How well do first-principles methods describe GdBi2O4Br (P4/mmm)?

### Lattice constant a
| source | value | notes |
|---|---|---|
| PBE | 3.94 Å | calculated |
| lab | 3.896 Å | diffraction |

### Volume
| source | value | notes |
|---|---|---|
| r²SCAN | 17.7 Å³/atom | calculated |
| PBE | 18.22 Å³/atom | calculated |
| r2SCAN+rVV10 | 17.36 Å³/atom | calculated |
| HSE06 | 17.66 Å³/atom | calculated |
| MACE-MPA-0 (machine-learned potential) | 18.1 Å³/atom | calculated |
| lab | 17.40 Å³/atom | diffraction |

### Lattice constant c
| source | value | notes |
|---|---|---|
| PBE | 9.39 Å | calculated |
| lab | 9.172 Å | diffraction |